crystal, space group, system, theory, remark, result, expt.
orthorhombic AlInGa4P2As4, No. 21, -, PBEsol+D3, -, CBM effective mass 0.07 mₑ, -
monoclinic MgHg3S2Te2, No. 6, -, PET-OMAD-S (machine-learned potential), -, heat of formation -0.34 eV per atom, -
monoclinic AgInTe2O8, No. 12, -, r2SCAN meta-GGA, -, atomic volume 16.0 A^3/atom, -
monoclinic ordered Ba0.5Ca0.5N2, No. 5, (001) in-plane biaxial strain of -1%, MS-PBEl, -, density of states within about 0.2 eV of the Fermi energy 0.478 states/eV per atom, -
cubic LiVCoAl, No. 216, -, HSE06 hybrid DFT, -, a 5.689 Å; mass density 5.189 g/cc; average nearest-neighbor distance ⟨dNN⟩ 2.463 Å; mean nearest-neighbour (NN) distance of vanadium for a coordination number of 8 2.463 Å, -
orthorhombic LaYMn2Fe2P4, No. 21, -, r2SCAN meta-GGA, without LO-TO splitting, ω_max(Γ) 436 cm⁻¹, -
tetragonal Mg3Rh4Al, No. 123, -, GGA-PBEsol, without LO-TO splitting, ω_max(Γ) 351 cm⁻¹, -
rhombohedral BaTiO3, -, +1.5% [11-20] uniaxial strain, GGA-PBEsol, -, atomic volume 12.8 A^3/atom, unstrained BaTiO3 (R3m): volume 12.84 Å³/atom (diffraction)
MgCd3Zn2Se6, P3m1, +2.4% biaxial strain in the (11-20) plane, HSE06 hybrid DFT, -, calculated minimum direct band gap 1.570 eV; E_strained − E_unstrained 8.146 meV atom⁻¹; mean in-plane stress (negative in compression) 2.051 GPa, -
B3 MgO, -, -, DFT-LDA, -, calculated Eg 3.71 eV, "MgO (rock salt, Fm-3m): band gap 7.7 eV"
hexagonal CoCN2, No. 194, -, vdW-DF2, -, frequency of the lowest Γ-point optical mode (negative values denote imaginary frequencies) 74.86 cm⁻¹, -
triclinic BaSbO3, No. 2, -, HSE06 hybrid DFT, doubtful, CBM effective mass 0.29 mₑ, -
YSi2NbO8, I-4, -, GGA-PBEsol, -, bulk modulus 224 GPa, -
tetragonal ordered Cs1.5Rb0.5Se, No. 115, under 0.5 GPa pressure, GGA-PBEsol, without LO-TO splitting, ω_max(Γ) 111 cm⁻¹, -
CsLi2RhCl6, R-3, -, GGA-PBEsol, -, "frequency of the lowest Γ-point optical mode (negative values denote imaginary frequencies) 37.70 cm⁻¹; average high-frequency dielectric constant 3.120; n_avg (long-wavelength limit, mean over directions) 1.766; birefringence Δn (ne − no) -0.167", -
monoclinic WVGe2Si2, No. 8, -, r2SCAN meta-GGA, -, atomic volume 13.9 A^3/atom, -